DFT results

Compound  Symmetry  System  Functional  Remark  Result  experiment
TiO2  Pbcn  -  HSE06  -  magnetic moment per atom 0.00 μB per atom  -
KLiRa7Ni7C16  Pm, #6  -  HSE06  -  theoretical band gap Eg 0.79 eV  -
Be3SeS2  Cc, #9  -  HSE06  -  formation energy from the elements -1.10 eV per atom  -
FePt  P4/nmm  -  r2SCAN  -  cell volume per atom 13.9 A^3/atom  FePt (P4/mmm): volume 13.80 Å³/atom (diffraction)
CsRbSn2I6  Pmc21  -  r2SCAN  -  mass density 4.32 g/cm³; energy relative to competing phases 7 meV per atom; crystal binding energy relative to isolated atoms 2.59 eV per atom  -
Sr2Ge  P-62m, #189  (11-20)-oriented surface  r2SCAN  -  E_surf 0.66 J/m²  -
TmCu3I3Cl3  P31m, #157  -  r2SCAN  4f moments left out  magnetic moment per atom 0.00 μB per atom  -
PbTcO3  R-3c, #167  -  r2SCAN  -  cell volume per atom 12.6 A^3/atom  -
C4N4S3  Pbcn, #60  -  r2SCAN+rVV10  -  cell volume per atom 15.4 A^3/atom  volume 16.31 Å³/atom (293 K, diffraction)
Ta3Au2N2  P6_3/mmc, #194  (0001)-oriented surface, slab: large  RPBE  -  RPBE adsorption energy of CO -0.26 eV  -
WTe2SO12  P-1, #2  -  r2SCAN+D4  -  G 49 GPa; Young's modulus 109 GPa  -
GaTh2N2  P4/nmm  (001) surface  LDA  -  workfunction 4.69 eV  -